DFT results

Q: What does r2SCAN+rVV10 give for HgCd2Te3 in Cc?
A: The mass density is 6.46 g/cm3, the energy above the lowest-energy combination of other phases is 4 meV per atom and the cohesive energy E_c is 2.21 eV/atom.

Task: estimate the r²SCAN result for a (11-26) slab of rhombohedral ErCu3S3 in R-3.
Answer: E_surf 0.54 J/m^2

Task: estimate the perturbation theory (r2SCAN+U) result for triclinic Cu2Mg3(AsO4)4 in P1.
Answer: ε_∞ (AMSET input) 4.3

Q: What does HSE06 with spin-orbit coupling give for stishovite (silica) in P4_2/mnm?
A: The n-side electron DOS mass is 0.46 m_e and the calculated excess of the smallest direct bandgap over the fundamental bandgap is 0.00 eV.

Q: What does r2SCAN+rVV10 give for a (100) slab of cubic Ca5B3N6 in Im-3m?
A: The E_surf is 0.75 J/m^2.

Task: estimate the r2SCANh result for monoclinic Ba2ZnO3 in C2/c.
Answer: mean atomic volume 17.3 Å³/atom
As measured, it has a volume of 17.36 Å³/atom (diffraction).

Task: estimate the r2SCAN+rVV10 result for orthorhombic K2Ce2S5 in Cmce.
Answer: net magnetization 0.00 Bohr magnetons per atom

Q: What does PBEsol give for orthorhombic Sc4CP2 in Pbam?
A: The mean atomic volume is 17.4 Å³/atom.

Task: estimate the the Boltzmann equation for a metal (on r2SCAN's electron-phonon coupling, with PBEsol's spin-orbit correction) result for tetragonal NaPt5Be4 in P4/mmm.
Answer: r2SCAN electron mean free path at 300 K, including any spin-orbit correction 19.6 nm, resistivity due to phonon scattering at 300 K, calculated with the r2SCAN functional and any correction for spin-orbit interaction 7.46 uOhm cm, r2SCAN resistivity of a square wire of width 8 nm at 300 K, including any spin-orbit correction 18.0 uOhm cm, electron transport relaxation time τ_tr at 300 K (Drude model, r2SCAN, incl. any SOC correction) 20.1 fs, electrical resistivity anisotropy ratio (max/min) 3.58 and phonon-limited resistivity along the most conductive direction at 300 K 5.67 uOhm cm

Q: What does r2SCAN+U give for tetragonal Ca4MnO5 in I4/m?
A: The shear modulus G is 79 GPa and the Young's modulus (Y) is 195 GPa.

Task: estimate the r²SCAN result for tetragonal LaSc4Cu5 in P4/mmm.
Answer: formation enthalpy -0.23 eV/atom

Task: estimate the HSE06 result for Cd3Se2S in Cmc21.
Answer: calculated energy band gap 1.78 eV

Q: What does HSEsol give for rhombohedral Sr3Ga2O6 in R-3?
A: The calculated energy band gap is 4.44 eV.

Task: estimate the r²SCAN result for YPd5Al2 in I4/mmm.
Answer: net magnetization 0.00 Bohr magnetons per atom

Task: estimate the r2SCAN+rVV10 result for orthorhombic Mg2GaSbN4 in Pmn2_1.
Answer: net magnetization 0.00 Bohr magnetons per atom

Task: estimate the r²SCAN result for a (2-1-13) slab of rhombohedral Sr2GaSbO6 in R-3.
Answer: E_surf 1.46 J/m^2

Task: estimate the r²SCAN result for monoclinic Al6S7 in P2_1/m.
Answer: mean atomic volume 18.6 Å³/atom

Task: estimate the rev-vdW-DF2 result for ZnSbAs in R3m.
Answer: mean atomic volume 22.3 Å³/atom

Task: estimate the r²SCAN result for tetragonal Sc5Bi4Se in I4/mmm.
Answer: incompressibility 66 GPa

Q: What does HSE06 give for rhombohedral Li7TaO6 in R3?
A: The net magnetization is 0.00 Bohr magnetons per atom.

Q: What does G₀W₀@r2SCAN give for Nb2Se in C2/m?
A: The inelastic lifetime τ of 2 eV electrons in the G0W0 approximation is 7.1 fs, the single-shot GW inelastic MFP of excited electrons at 2 eV is 1.7 nm, the single-shot GW inelastic MFP of excited electrons at 5 eV is 0.6 nm, the τ_h at 2 eV (G₀W₀) is 5.9 fs and the G0W0 hole inelastic mean free path at 2 eV is 0.9 nm.

Q: What does r²SCAN give for a (101) slab of orthorhombic Tb6RhCd5 in Immm?
A: The E_surf is 1.14 J/m^2.

Q: What does r2SCAN+rVV10 give for tetragonal CaLa2Se4 in I-42d?
A: The lattice thermal conductivity along the most conductive direction at 300 K (BTE, r2SCAN) is 1.53 W/m-K.

Task: estimate the r²SCAN result for a (101) slab of tetragonal Y4Pd3Ga16 in P4/mmm.
Answer: work function Φ 4.13 eV

Task: estimate the r²SCAN result for cubic TiMoTc2 in Fm-3m.
Answer: incompressibility 261 GPa

Q: What does phonons alone in r2SCAN, at 300 K give for tetragonal Mg2Ga5 in I4/mmm?
A: The r2SCAN electron mean free path at 300 K is 12.8 nm.

Task: estimate the r2SCAN+rVV10 result for orthorhombic Pd2Bi in Cmc2_1.
Answer: net magnetization 0.00 Bohr magnetons per atom

Task: estimate the a model fitted to full electron-phonon transport (PBEsol, on bands fitted to HSE06's, with spin-orbit coupling) result for β-beryllium oxide.
Answer: maximum p-type power factor (direction-averaged, from a model fitted to full matrix elements) 45 μW/(cm K²)

Q: What does r²SCAN give for orthorhombic Ca3CrN3 in Cmcm?
A: The mass density is 3.30 g/cm3, the energy above the lowest-energy combination of other phases is -51 meV per atom and the cohesive energy E_c is 4.53 eV/atom.

Task: estimate the r2SCAN+rVV10 result for rhombohedral TlLaSe2 in R-3m.
Answer: mass density 6.57 g/cm3, energy above the lowest-energy combination of other phases -4 meV per atom and cohesive energy E_c 4.64 eV/atom

Q: What does r²SCAN give for a (100) slab of Ruddlesden–Popper Sr3Sn2O7 in Cmc2_1?
A: The E_surf is 0.78 J/m^2.

Q: What does r2SCAN+rVV10 give for MgZn2S3 in Cmc21 (gap: G0W0, wavelength: 589, thickness: 500)?
A: The calculated Kane energy parameter of the lowest vertical band-to-band transition is 11.14 eV.